| formula | space group | experiment | method | theoretical largest energy gap near the Fermi level [eV] | theoretical E_gap (HOMO-LUMO) [eV] |
|---|---|---|---|---|---|
| AgC4NH3I | P-1, #2 | optical gap 2.92 eV (powder, diffuse reflectance) | r2SCANh | 2.479 | 2.479 |